Calculated properties

When intermetallic Mg<sub>3</sub>Cd (P6<sub>3</sub>/mmc) is calculated with DFT (r2SCAN), the average volume per atom is 21.4 Å³/atom.

When hafnium disulfide (P6<sub>3</sub>mc) is calculated with vdW-DF-cx, the average volume per atom is 22.1 Å³/atom.

When orthorhombic perovskite potassium niobate is calculated with r2SCAN+rVV10, the average volume per atom is 12.9 Å³/atom. In the lab, KNbO3 (Amm2) shows a volume of 12.94 Å³/atom (diffraction).

When Rb<sub>2</sub>GeS<sub>3</sub> (C2/m) is calculated with r2SCAN+rVV10, the average volume per atom is 30.0 Å³/atom. When it is measured, the volume is 30.40 Å³/atom (296 K, diffraction).

We ran DFT (r2SCAN) on the lithium beryllium aluminum nitride LiBe<sub>4</sub>AlN<sub>4</sub> (P2/m) and found that its average volume per atom is 7.0 Å³/atom.

When L12 TiIr<sub>3</sub> (Pm-3m) is calculated with DFT (PBE), the average volume per atom is 14.5 Å³/atom. As measured, TiIr3 (Pm-3m) has a volume of 14.21 Å³/atom (diffraction).

We ran r2SCAN+rVV10 on the lutetium indium selenide Lu<sub>3</sub>InSe<sub>5</sub> (P2<sub>1</sub>/m) and found that its average volume per atom is 26.9 Å³/atom.

When 2H-MoS2 (P63/mmc) is calculated with r2SCAN+D4, the average volume per atom is 18.3 Å³/atom. Measurements on it find a volume of 17.73 Å³/atom (diffraction).

We ran DFT (r2SCAN) on the rubidium lithium indium sulfide Rb<sub>2</sub>Li<sub>3</sub>InS<sub>4</sub> (P4<sub>2</sub>22) and found that its average volume per atom is 23.5 Å³/atom.

When the potassium sodium thorium phosphide KNa<sub>3</sub>Th<sub>2</sub>P<sub>4</sub> (P-3m1) is calculated with r2SCAN+rVV10, the average volume per atom is 25.4 Å³/atom.

We ran DFT (PBEsol) on the gallium hafnium nitride GaHf<sub>11</sub>N<sub>12</sub> (R3m) and found that its average volume per atom is 11.5 Å³/atom.

We ran DFT (r2SCAN) on the actinium ruthenium boride AcRu<sub>2</sub>B<sub>2</sub> (I4/mmm) and found that its average volume per atom is 16.9 Å³/atom.

We ran DFT (r2SCAN) on Ni3Ag2Ge (P-1) and found that its average volume per atom is 13.4 Å³/atom.

We ran r2SCAN+rVV10 on CdAu2I4 (I41/a) and found that its average volume per atom is 36.9 Å³/atom.

When TaVO4F2 (P21) is calculated with DFT (r2SCAN), the average volume per atom is 13.8 Å³/atom.

When OsPS (P21/c) is calculated with DFT (r2SCAN), the average volume per atom is 15.2 Å³/atom.

When germanium monoxide (Pca2<sub>1</sub>) is calculated with r2SCAN+D4, the average volume per atom is 15.9 Å³/atom.

We ran DFT (r2SCAN) on Gd<sub>2</sub>CH<sub>2</sub> (P-3m1) and found that its average volume per atom is 14.6 Å³/atom.

We ran DFT (r2SCAN) on potassium nitrite (P2<sub>1</sub>/c) and found that its average volume per atom is 17.6 Å³/atom. Experimentally, KNO2 (Cm) has a volume of 18.41 Å³/atom (diffraction).

When the osmium zinc hydride OsZn<sub>2</sub>H<sub>6</sub> (P2<sub>1</sub>/c) is calculated with DFT (r2SCAN), the average volume per atom is 8.7 Å³/atom.

When Zr6Au2O (I4/mmm) is calculated with DFT (r2SCAN), the average volume per atom is 19.3 Å³/atom.

When intermetallic La<sub>3</sub>Mg<sub>3</sub>Ni<sub>2</sub>Zn (P-62m) is calculated with DFT (r2SCAN), the average volume per atom is 23.1 Å³/atom.

We ran DFT (PBE) on ZrP (Fm-3m) and found that its average volume per atom is 18.5 Å³/atom. When ZrP (Fm-3m) is measured, the volume is 18.30 Å³/atom (diffraction).

When C15 NdMg<sub>2</sub> is calculated with DFT (r2SCAN), the average volume per atom is 27.2 Å³/atom. In experiments on it, the volume is 27.08 Å³/atom (diffraction).